Ba₃Au [R3̄m] by PBEsol -> volume per atom 50.5 A^3/atom
Al2MnWO8 [Cmmm] by PET-OMat-S (machine-learned potential) -> volume per atom 10.0 A^3/atom
HfS₂ [R3̄m] by SevenNet-l3i5+D3(BJ) (machine-learned potential) -> volume per atom 22.1 A^3/atom
Zr2Ni2Ag [P4/mbm] by r2SCAN+rVV10 -> volume per atom 16.3 A^3/atom
HfZn₈ [I4/mmm] by PBEsol -> volume per atom 14.7 A^3/atom
Rh₂NiGa₃ [P4/mmm] by MACE-MPA-0 (machine-learned potential) -> volume per atom 13.5 A^3/atom
TiTa₆W [Pm3̄] by SCAN+rVV10 -> volume per atom 17.4 A^3/atom
HfSiC₂ [Pmc2₁] by HSE06 -> volume per atom 12.6 A^3/atom
Cu₂HgSnSeS₃ [Cm] by MACE-MPA-0 (machine-learned potential) -> volume per atom 22.8 A^3/atom
AlYO₃ [C2/m] by SevenNet-0 (machine-learned potential) -> volume per atom 12.9 A^3/atom; vs measured: AlYO3 (P63/mmc): volume 12.34 Å³/atom (diffraction)
Mg₂Pb₃Se₃TeS [Imm2] by PET-OMat-S (machine-learned potential) -> volume per atom 27.2 A^3/atom
Ba6AlIn3O12 [Amm2] by r²SCAN -> volume per atom 16.7 A^3/atom